| formula | space group | experiment | theory | result |
|---|---|---|---|---|
| Mn3B4 | Immm | a = 2.96, b = 3.032, c = 12.86 Å (diffraction, on the paper's own axes) | r²SCAN+D4 | lattice parameter a 2.936 Å; length of lattice vector b 2.988 Å; c-axis lattice parameter 12.835 Å |
| orthorhombic iodine | - | Debye temperature 106 K (calorimetric, fitted to heat capacity curve) | optB88-vdW | longitudinal sound speed cl 2.29 km/s; transverse sound speed cT 1.32 km/s; characteristic Debye temperature Θ 113 K |
| sodium nitrite | #44 | volume 13.92 Å³/atom (diffraction) | rVV10 | mean atomic volume 13.0 Å^3/atom |
| thallium titanyl phosphate | #33 | - | revPBE | high-frequency relative permittivity 4.30 |